DFT results

Calculations on the RhIr2Fe (100) surface (I-4m2) (7.5 Å film) with BEEF-vdW (remark: doubtful: it includes the strain energy of another functional's geometry) yield a surface energy σ of 2.59 J/m2.
With r2SCAN, we obtain for the (100) surface of Sr4CaS5 (I4/mmm) (8.4 Å film) a surface energy σ of 0.90 J/m2.
With LDA, we obtain for the rocksalt SrS (001) surface (Fm-3m) (12.0 Å film) a valence band maximum below the vacuum level of 4.78 eV.
With HSE06, we obtain for a (10-10)-oriented film of Zn2Ni6Ge (about 12 Å thick (on the ordered crystal's own axes), with Au for the outermost Ni) an E_vac − EF of 4.97 eV.
Calculations on the Rh2LaSbAs (100) surface (P4/nmm) (6.6 Å film) with vdW-DF-C09 (remark: doubtful: it includes the strain energy of another functional's geometry) yield a surface energy σ of 1.47 J/m2.
With r2SCAN, we obtain for the neutral As_In defect (site 5 of 5) in AlIn5As6 (P3m1) (36-atom cell, from the pure elements) a formation enthalpy of 2.06 eV.
Calculations on the neutral Vac_Zr defect in Mo3Zr2Si4 (P2_1/c) (36-atom cell) with PBEsol yield an electronic density of states near the Fermi level (within about 0.4 eV) of 0.547 states/eV per atom.
With r2SCAN, we obtain for Ga2Al3 (R-3m) a cell length a of 2.892 angstrom and a length of lattice vector c of 33.92 angstrom.
Calculations on the CsCl-type RuHf (110) surface (9.1 Å film) with PBEsol yield an electronic density of states near the Fermi level (within about 0.2 eV) of 0.617 states/eV per atom.
Calculations on the Ta_Y defect in Ir2YSi2 (Cmme) (1 in 6) with LAK yield an electronic density of states near the Fermi level (within about 0.4 eV) of 0.390 states/eV per atom.
With PET-OMat-S (machine-learned potential), we obtain for PbSnPd4Sc4 (P4/m) an E_f of -0.82 eV/atom.
Calculations on Nb5Te4 (I4/m) with PBEsol yield an electronic density of states near the Fermi level (within about 0.4 eV) of 0.619 states/eV per atom.
Calculations on CaIrO3-type MgGeO3 with r2SCAN yield a calculated energy gap of 3.68 eV. In the lab, MgGeO3 (Pbca) shows an optical gap of 5.68 eV (polycrystal, 295 K, diffuse reflectance).
Calculations on the ordered Mg0.8Zn0.2In (001) surface (P-1) (13.5 Å film) with r2SCAN (remark: doubtful) yield an electronic density of states near the Fermi level (within about 0.2 eV) of 0.374 states/eV per atom.
Calculations on the SnPb4S4Se (010) surface (Cm) (6.3 Å film) with r2SCAN yield a conduction band minimum below the vacuum level of 3.75 eV.
Calculations on the neutral Cd_Zn defect in ordered Cd0.5Zn0.5In2O4 (R3m) (56-atom cell, from the pure elements) with PET-OMat-S (machine-learned potential) yield a formation enthalpy of 0.66 eV.
Calculations on the Cu4Pt5 (100) surface (I4/mmm) (4.0 Å film) with r²SCAN+SOC (remark: doubtful: it includes the strain energy of another functional's geometry) yield a surface energy σ of 1.87 J/m2.
Calculations on Ag4In4Te3Se5 (P1) with HSE06 yield an avg. distance from Te to its 4 NNs of 2.793 angstrom.
Calculations on the neutral Vac_N defect in Ti2NAs (P6_3/mmc) (32-atom cell) with r2SCAN yield an electronic density of states near the Fermi level (within about 0.4 eV) of 0.479 states/eV per atom.
Calculations on the F_O defect (3-fold site) in RhLi2K2O4 (C2/m) (1 in 16) with PBEsol yield a substitution energy E_sub of -1.08 eV.
With PBEsol, we obtain for the SnIn2Au6 (100) surface (C2/m) (6.5 Å film) an E_vac − EF of 4.37 eV.
With PBEsol, we obtain for NiPtFe (C2) an E_f of -0.14 eV/atom.
With r2SCAN, we obtain for a neutral C vacancy (next to 6 Hf) in Hf3ZrC4 (Pm-3m) (64-atom cell) (remark: doubtful: the k-mesh, or the interpolation on it, may be too coarse) an electronic density of states near the Fermi level (within about 0.4 eV) of 0.126 states/eV per atom.
Calculations on Cu5Pd4 (Immm) with MEAM (force field) yield a Voigt–Reuss–Hill shear modulus of 48.18 GPa, a modulus of elasticity (Hill average) of 131.8 GPa, a Voigt-Reuss-Hill Poisson ratio ν_VRH of 0.368, a longitudinal wave velocity of the polycrystalline aggregate of 4.630 km/s, a polycrystalline shear wave velocity of 2.114 km/s and a θD^el of 303.9 K.